Simulation summary

According to r²SCAN+U, monoclinic Cu15Mg8CrO32 (space group C2/m, monoclinic) has an atomic volume of 11.0 A^3/atom.

At the PBEsol level, ScZrN2 (space group P4/mmm) shows an atomic volume of 11.4 A^3/atom.

According to r²SCAN+rVV10, monoclinic Ga2TeSe2 (space group Cc, monoclinic) has an atomic volume of 26.5 A^3/atom. In the lab, Ga2TeSe2 (I41md) shows a volume of 28.26 Å³/atom (diffraction).

At the r2SCAN level, triclinic Bi12MnTa3O28 (space group P1, triclinic) shows an atomic volume of 14.6 A^3/atom.